Simulation summary

## Li2 O1 Se1 Zn1 in P4/mmm, -1.2% uniaxial strain along [100]
MACE-MPA-0 (machine-learned potential) results
remark: without LO-TO splitting
ω_max(Γ): 532 1/cm

## 2H-SiC in P63mc, -1.5% biaxial strain in the (0001) plane
LDA results
effective mass of electrons: 0.35 m₀
expt.: unstrained SiC (6H, P63mc): electron mass 0.61 m_e

## Ge4 Li9 in P6_3/mmc
r²SCAN results
DOS within ~0.4 eV of E_F: 0.195 states/eV per atom

## Br2 Mn1 O2 Ti1 in Pmm2
vdW-DF-cx results
remark: doubtful: the gap is so narrow that the bands may be inverted
direction-averaged hole mass m_h (harmonic mean): 1.597 m₀

## alpha-GeS, -2% uniaxial strain along [001]
LDA results
effective mass of electrons: 0.19 m₀

## Ag1 Cu1 Ir1 Pt1 in P3m1
MACE-MPA-0 (machine-learned potential) results
single-crystal elastic constant C44: 40.65 GPa
ν_VRH: 0.346
isotropic aggregate V_P: 4.041 km/s
isotropic aggregate V_S: 1.960 km/s
θ_D from the mean sound velocity: 265.6 K

## CsCl-type TiCu, started as CsCl type
EAM (force field) results
average volume per atom: 14.7 Å^3/atom
expt.: TiCu (P4/mmm): volume 14.08 Å³/atom (diffraction)

## Ti in Im-3m
PET-MAD-S 1.6 (machine-learned potential) results
total energy relative to the hexagonal close-packed (A3) phase: 126.2 meV per atom

## C1 Hf4 N3 in C2/m, started as C2/m (form 2)
r²SCAN results
ρ_calc: 13.60 g/cc
mean NN distance: 2.247 Å
a: 10.18 Å
b lattice parameter: 4.534 Å
c: 9.092 Å
β (conventional cell): 116.6 degrees

## Hf3Ti2N5 in C2/m, +1.5% biaxial strain in the (100) plane
PBE results
a: 10.35 Å
b lattice parameter: 3.197 Å
c: 7.812 Å
ρ_calc: 10.39 g/cc
mean NN distance: 2.192 Å
shortest Hf–X distance (X in the first shell): 2.226 Å

## Ca1 F6 Sr2 in Immm, +3.6% biaxial strain in the (001) plane, other dimensions held
PBEsol results
remark: without LO-TO splitting
ω_max(Γ): 314 1/cm

## As2 B1 In4 Sb3 in Cm
PBEsol results
average B-site bond length (4 nearest neighbors): 2.325 Å